- O<sub>7</sub>Te<sub>2</sub>W (space group Pmn2<sub>1</sub>): r²SCAN+D4 volume per atom 15.7 Å^3/atom
- β-lithium aluminate: r2SCAN volume per atom 10.1 Å^3/atom [measured: LiAlO2 (P41212): volume 10.43 Å³/atom (345 K, diffraction)]
- Mg<sub>2</sub>O<sub>6</sub>WZn (space group R3): r²SCANh volume per atom 10.6 Å^3/atom
- wulfenite (PbMoO4) (space group I41/a): r²SCAN+U volume per atom 15.0 Å^3/atom [measured: volume 14.90 Å³/atom (diffraction)]
- LaPS<sub>4</sub>Th<sub>2</sub> (space group Pna2<sub>1</sub>): r²SCAN+rVV10 volume per atom 23.8 Å^3/atom
- RhPtAl2 (space group P4/mmm): r2SCAN volume per atom 13.8 Å^3/atom
- Al<sub>6</sub>B<sub>8</sub>Ca<sub>3</sub>O<sub>24</sub> (space group R32): r2SCAN volume per atom 10.8 Å^3/atom
- Br<sub>6</sub>CdCs<sub>2</sub>Pd (space group Fm-3m): r2SCAN volume per atom 32.1 Å^3/atom
- BaI<sub>6</sub>Th (space group R-3): r2SCAN volume per atom 50.5 Å^3/atom
- Te<sub>2</sub>Cl (ditellurium chloride) (space group C2/m): HSEsol volume per atom 31.8 Å^3/atom
- Cr<sub>3</sub>O<sub>12</sub>Ti<sub>4</sub>Y (space group Im-3): r²SCAN+U volume per atom 10.5 Å^3/atom
- NiP (space group Cmc21): PBE volume per atom 12.5 Å^3/atom [measured: NiP (Pbca): volume 12.72 Å³/atom (diffraction)]
- H<sub>26</sub>Si<sub>14</sub>C<sub>5</sub>O<sub>25</sub> (space group P1): r²SCAN+rVV10 volume per atom 16.0 Å^3/atom
- LuO<sub>3</sub>Y (space group R-3): r²SCAN+U volume per atom 14.1 Å^3/atom
- BLiO<sub>4</sub>Si (space group I-4): r²SCAN+D4 volume per atom 9.3 Å^3/atom [measured: volume 9.29 Å³/atom (diffraction)]
- LuNaO<sub>6</sub>Yb<sub>4</sub> (space group C2/m): r2SCAN volume per atom 13.4 Å^3/atom